Simulation summary

Calculations on TiNi$_5$ in Cmmm with vdW-DF-C09 yield a DOS within ~0.2 eV of E$_F$ of 1.047 states/eV per atom.
Calculations on La$_3$Zn$_2$Sn in P4/mmm (using the La$_3$Zn$_2$Al cell parameters) with optB88-vdW yield a DOS within ~0.2 eV of E$_F$ of 0.927 states/eV per atom.
With hybrid DFT (HSE06), we obtain for PtMn in Pm$\bar{3}$m (remark: not the ground state) a DOS within ~0.2 eV of E$_F$ of 0.345 states/eV per atom, a spin polarization near E$_F$ of -23.29 % and a maximum atom-resolved spin moment of 4.347 Bohr magnetons. Experimentally, PtMn (ordered) has an ordered moment of 4.3 μB (for Mn, neutron diffraction).
With hybrid DFT (HSE06), we obtain for Nb2PtAu in I4/mmm a DOS within ~0.2 eV of E$_F$ of 0.426 states/eV per atom and an avg. Fermi velocity v$_F$ of 6.941 10⁵ m/s.
Calculations on Nb$_4$AsP$_3$ in C2 ((001) in-plane biaxial strain of -1.5%) with DFT (r2SCAN) yield a DOS within ~0.2 eV of E$_F$ of 0.097 states/eV per atom, a strain energy of 10.19 meV/atom and a mean in-plane stress σ$_∥$ (positive = tensile) of -6.906 GPa.
Calculations on AlB2-type magnesium diboride in P6/mmm with DFT (PBEsol) yield a DOS within ~0.2 eV of E$_F$ of 0.232 states/eV per atom, an avg. Fermi velocity v$_F$ of 8.521 10⁵ m/s, a modulus of rigidity (Hill average) of 123.6 GPa, an aggregate Young's modulus Y (VRH) of 291.9 GPa, an elastic stiffness coefficient c$_{11}$ of 431.5 GPa and an elastic stiffness coefficient c$_{12}$ of 70.08 GPa. Measurements on it find a shear modulus of 115.3 GPa (ceramic, resonant ultrasound spectroscopy) and a Young's modulus of 273.5 GPa (ceramic, resonant ultrasound spectroscopy).
Calculations on HfTiCu in I4mm with MS2 yield a DOS within ~0.2 eV of E$_F$ of 0.550 states/eV per atom and an avg. Fermi velocity v$_F$ of 3.272 10⁵ m/s.
With PBEsol+SOC, we obtain for CaLaLuZn in I4/mmm a DOS within ~0.2 eV of E$_F$ of 1.130 states/eV per atom.
With TPSS, we obtain for InGe in Fd$\bar{3}$m a DOS within ~0.2 eV of E$_F$ of 0.520 states/eV per atom.
With MS-B86bl, we obtain for CsCl-type LiPd in Pm$\bar{3}$m ((111)-plane biaxial strain: +3%, cell clamped out of plane) a DOS within ~0.2 eV of E$_F$ of 0.383 states/eV per atom, an avg. Fermi velocity v$_F$ of 7.275 10⁵ m/s, a strain energy of 13.38 meV/atom and a mean in-plane stress σ$_∥$ (positive = tensile) of 5.544 GPa.
With DFT (LDA), we obtain for In$_2$Ga$_3$N$_4$Sb in R3m a DOS within ~0.2 eV of E$_F$ of 0.120 states/eV per atom.
With LAK, we obtain for SrAg$_2$Zn in R$\bar{3}$m a DOS within ~0.2 eV of E$_F$ of 0.425 states/eV per atom and an avg. Fermi velocity v$_F$ of 8.234 10⁵ m/s.